Formula	Symmetry	System	Method	Remark	net spin moment [μB/atom]	lab value
MnFe7N2	P4/mmm	-	HSE06 hybrid DFT	-	2.37	-
Ti3VO8	Cmmm	-	WC	-	0.08	-
CoAu$_{6}$Si (cobalt gold silicide)	P4/mmm, tetragonal	in the CoPd$_{6}$Si lattice	DFT-LDA	-	0.00	-
Y-Co-Ga-Al compound Y$_{2}$Co$_{8}$GaAl	Cmmm, orthorhombic	-	GGA-PBE	-	0.68	-
Co$_{4}$HfVSi$_{4}$ (cobalt hafnium vanadium silicide)	Cmmm, orthorhombic	-	GGA-PBE	-	0.11	-
Zr$_{2}$VS$_{4}$Se$_{2}$	-	freestanding sheet	DFT-LDA	-	0.12	-
Fe-Co-Ag compound Fe$_{2}$Co$_{3}$Ag$_{3}$	P4mm, tetragonal	ε = +1.5% along [001], all other strain components zero	GGA-PBEsol	-	1.29	-
Cr$_{3}$Te$_{4}$ (chromium telluride)	C2/m, monoclinic	AFM, alternating (010) planes	optB88-vdW	-	0.00	Cr3Te4 (monoclinic, C2/m): saturation moment per atom 0.986 μB
VFe$_{7}$B$_{4}$ (vanadium iron boride)	Cmm2, orthorhombic	-	vdW-DF-cx	-	0.67	-
CoAgAl2	P4/mmm	on the lattice of CoCuAl2	DFT-LDA	-	0.05	-
ZrVSe2Te2	Pm	+4.5% shear strain between [010] and [001]	DFT-LDA	-	0.21	-
Ti2Mo2CN3	P3m1	-1.5% uniaxial strain along [0001]	rev-vdW-DF2	doubtful	0.12	-
B2 MnPt	-	-	DFT-LDA	-	0.00	-
Ba$_{2}$RuVO$_{6}$ (barium ruthenium vanadium oxide)	P4/mmm, tetragonal	+1% uniaxial deformation along [110]	GGA-PBE	-	0.15	-
Rb$_{6}$Ir$_{3}$CoO$_{12}$ (rubidium iridium cobalt oxide)	R-3, rhombohedral	-	r2SCAN meta-GGA	-	0.00	-
Cr-Fe-Ni compound CrFeNi$_{2}$	Pmmm, orthorhombic	biaxial ε$_{∥}$ = -1.6%, (001) plane	GGA-PBE	-	0.00	-
Pd-Ni compound PdNi$_{3}$	Pmmm, orthorhombic	-	GGA-PBEsol	-	0.56	Ni0.75Pd0.25 (alloy, Fm-3m): saturation moment per atom 0.59 μB
Co-Ni-Cu compound CoNiCu	P3m1, trigonal	-	GGA-PBE	-	0.69	-
CeB2C2	P4/mbm	-	GGA-PBEsol	-	0.00	-
NbMoO$_{5}$ (niobium molybdenum oxide)	Amm2, orthorhombic	biaxial ε$_{∥}$ = -1.5%, (001) plane	GGA-PBE	doubtful	0.04	-
GaFeO$_{3}$ (gallium iron oxide)	R-3, rhombohedral	-4.5% uniaxial deformation along [1-100]	DFT-LDA	-	0.00	unstrained GaFeO3 (orthorhombic Pc2_1n, Pna21): saturation moment per atom 0.09 μB (ceramic, 5 K, vibrating sample magnetometry)
K$_{2}$NaCr$_{8}$O$_{17}$ (potassium sodium chromium oxide)	Cm, monoclinic	-	r2SCAN meta-GGA	-	0.61	-
Fe-Co-Ni compound Fe$_{3}$Co$_{2}$Ni	P2/m, monoclinic	biaxial ε$_{∥}$ = +2%, (100) plane	GGA-PBE	-	2.07	-
TiV3O8	Cmmm	-	GGA-PBE	-	0.25	-
MoCoBa4O8	No. 65	-	PBE+U	-	0.00	-
FeCo2Ni	Cmmm	-	DFT-LDA	-	1.67	-
CoCu3Al	P213	-	GGA-PBE	-	0.06	-
WFeB (tungsten iron boride)	Fmmm, orthorhombic	-	r2SCAN meta-GGA	-	0.00	-
tolbachite (CuCl2)	C2/m	+4.5% shear strain between [100] and [010]	r2SCAN meta-GGA	-	0.00	-
Mn-Fe-Co compound Mn$_{2}$Fe$_{3}$Co$_{3}$	Pmm2, orthorhombic	+3.6% uniaxial deformation along [100]	r2SCAN meta-GGA	-	2.39	-
Mn-Ni-Co compound Mn$_{2}$NiCo	Pmm2, orthorhombic	-	WC	-	0.00	-
Cr-Fe-Pt-Au compound CrFePtAu	Pmm2, orthorhombic	-	DFT-LDA	-	0.00	-